DFT results

Q: What does LDA (VWN) give for the (111) surface of L12 MnPt3 in Pm-3m (11.3 Å film)?
A: The density of states within about 0.2 eV of the Fermi level is 0.990 states/eV per atom, the spin polarisation near the Fermi level is 7.80 % and the largest spin moment on one atom is 3.934 μB.

Q: What does WC give for a Ti substitutional on Ga (Ti_Ga) (next to 4 Sb) in In2Ga2AsSb3 in P1 (on 1 of 8 sublattice sites) (remark: doubtful: the moment doesn't fit the electron count, so bands are partly filled on this k-mesh)?
A: The calculated gap between filled and empty levels is 0.000 eV.

Task: estimate the DFT-PBEsol result for Ni2GeSi in P2_1/m.
Answer: volume 12.5 Å³/atom

Q: What does DFT (LDA) give for hexagonal-diamond Ge(10-11) in P6_3/mmc (d_slab = 10.9 Å, hydrogen termination)?
A: The calculated band gap is 0.63 eV.

Q: What does LAK give for Al3AsSb2(11-20) in P3m1 (10.6 Å thick)?
A: The ionization potential is 5.15 eV.

Task: estimate the DFT-PBE result for the (11-20) face of bismuth antimonide (BiSb) in R3m (6.7 Å thick).
Answer: surface energy 0.40 J/m2

Task: estimate the DFT-PBEsol result for the (001) surface of MoGe2 in Pnma (17.1 Å film).
Answer: work function 4.00 eV

Task: estimate the DFT-PBE result for magnesium cadmium selenide (MgCd4Se5) in R3m.
Answer: elastic constant C13 30.44 GPa, elastic constant C33 74.43 GPa, elastic constant C44 13.13 GPa, Poisson's ratio (Hill average) 0.349, longitudinal speed of sound in a polycrystal 3.639 km/s and transverse speed of sound in a polycrystal 1.754 km/s

Task: estimate the rigid-ion Morse (force field) result for Mg3ZnGe2O8 in P-3m1.
Answer: bulk modulus 107 GPa

Q: What does MS2 give for CuInSSe(11-20) in P3m1 (4.0 Å thick)?
A: The ionization potential is 5.08 eV.

Task: estimate the DFT-PBEsol result for the (001) face of tantalum vanadium oxide (TaVO5) in P2_1/m (12.4 Å thick).
Answer: surface energy 0.66 J/m2

Task: estimate the DFT-PBEsol result for the (110) face of Mn2CoAu intermetallic in P4/mmm (8.4 Å thick) (remark: not the ground state).
Answer: density of states within about 0.2 eV of the Fermi level 0.612 states/eV per atom and spin polarisation near the Fermi level -31.50 %

Task: estimate the PET-MAD-S 1.6+D3(BJ) (machine-learned potential) result for a 2D form of tetradymite-type Bi2Se2Te (1L).
Answer: cleavage energy 0.34 J/m2

Q: What does DFT-PBEsol give for the (0001) face of nickel sulfide (Ni3S2) in R32 (9.3 Å thick)?
A: The work function is 5.34 eV.

Q: What does SevenNet-l3i5 (machine-learned potential) give for a neutral O monovacancy (V_O) (site 2 of 3) in TiSi3O8 in Cmmm (24-atom supercell, elemental reference states)?
A: The formation energy is 5.35 eV.

Q: What does DFT (r2SCAN) give for a Mg substitutional on Al (Mg_Al) in gallium aluminum indium phosphide (GaAlInP3) in P3m1 (on 1 of 4 sublattice sites)?
A: The calculated widest gap near the Fermi level is 1.526 eV and the calculated gap between filled and empty levels is 0.000 eV.

In experiments on Cr (Im-3m), the mean surface energy is 2.3 J/m² (solid-vapor, at the melting point).
Q: What does DFT-PBEsol give for Cr(001) in Im-3m (9.9 Å thick) (remark: doubtful)?
A: The surface energy is 4.05 J/m2.

Q: What does MACE-MPA-0+D3(BJ) (machine-learned potential) give for In6Se5S in Cm (remark: without LO-TO splitting)?
A: The highest zone-center phonon is 271 cm-1.

Q: What does DFT-PBE give for PbGe2C(11-20) in P-6m2 (7.9 Å thick)?
A: The mean distance to the nearest neighbour is 2.126 Å, the distance between the film's outermost nuclei is 7.537 Å and the shortest distance between two atoms is 1.908 Å.

In the lab, the (111) surface of Nb (Im-3m) shows a work function of 4.08 eV ((111) face).
Task: estimate the DFT-PBE result for the (111) surface of Nb in Im-3m (6.7 Å film).
Answer: work function 3.59 eV

Task: estimate the DFT (LDA) result for GeSiO4(010) in Cmmm (12.4 Å thick).
Answer: electron affinity 6.10 eV

Task: estimate the DFT (r2SCAN) result for In3As2Sb in P3m1.
Answer: lattice constant a 4.427 Å and lattice constant c 10.86 Å

Q: What does DFT-PBE give for neutral Se on the S site (Se_S) (site 1 of 3) in a sheet of HfSSe (supercell of 27 atoms)?
A: The electron affinity is 5.08 eV.

Q: What does PET-OMat-S (machine-learned potential) give for OsRuFe6C8 in R3?
A: The volume is 8.9 Å³/atom.